Computed values

When SnAlMn6 (P-6m2, #187) is calculated with PET-OMat-S (machine-learned potential) (remark: not the ground state), the formation energy from the elements is 0.02 eV per atom.
We ran MS2 on Rh3LaB2 (P6/mmm, #191) (remark: doubtful: it includes the strain energy of another functional's geometry) and found that its formation energy from the elements is -0.59 eV per atom.
We ran GGA-PBE on ordered CdSe0.5Te0.5 (P-4m2, #115) and found that its mean atomic volume is 32.9 A^3/atom.
We ran revPBE on Bi5Zr4P3 (Pm, #6) and found that its calculated energy gap is 0.00 eV.
We ran PET-MAD-S 1.6+D3(BJ) (machine-learned potential) on Al3PAsSb (Cm, #8) and found that its incompressibility is 66 GPa.
When Ga7InPAs7 (Cm, #8) (biaxially strained by +2% in the (001) plane) is calculated with MACE-MPA-0+D3(BJ) (machine-learned potential), the mean atomic volume is 23.8 A^3/atom.
When lead(II) tellurite (P21/m, #11) (uniaxial [010] strain of +1%) is calculated with r²SCAN+rVV10, the CBM effective mass is 1.82 m0.
We ran r²SCAN on Ni3RuGeSi3 (Pm, #6) and found that its mean density of states in a window of roughly ±0.2 eV centred on EF is 0.217 states/eV per atom.
When IrScSi3 (I4mm, #107) is calculated with GGA-PBE (remark: without LO-TO splitting), the highest Γ-point phonon frequency is 443 cm^-1.
We ran SevenNet-l3i5 (machine-learned potential) on Ni3VN (Pm-3m, #221) and found that its incompressibility is 239 GPa.
When pyrite-type magnesium ditelluride (biaxially strained by +0.75% in the (111) plane) is calculated with LDA, the mean atomic volume is 28.2 A^3/atom. When unstrained MgTe2 (Pa-3) is measured, the volume is 28.89 Å³/atom (diffraction).
We ran PBE0+D3(BJ)-ATM on ordered Sn0.2Si0.8C (Cm, #8) (uniaxial [010] strain of +1%) and found that its calculated lowest direct band-gap energy E_dir is 2.968 eV.
We ran MS2 on MnCoB2 (Pmn21) (+1.6% uniaxial strain along [100]) and found that its mean density of states in a window of roughly ±0.2 eV centred on EF is 0.433 states/eV per atom, its near-EF spin polarization is -44.84 % and its largest local magnetic moment (spin contribution) is 1.898 μB.
We ran GGA-PBEsol on boron nitride (P63/mmc, #194) ((0001)-plane biaxial strain: +3.6%, cell clamped out of plane) (remark: doubtful) and found that its hole effective mass (harmonic mean over directions) is 1.191 m0.
We ran PET-OMAD-S (machine-learned potential) on SrPbTi2O6 (P4/mmm) and found that its mean atomic volume is 11.9 A^3/atom.
When InGaAlN3 (Imm2) is calculated with revTPSS, the calculated energy gap is 1.40 eV.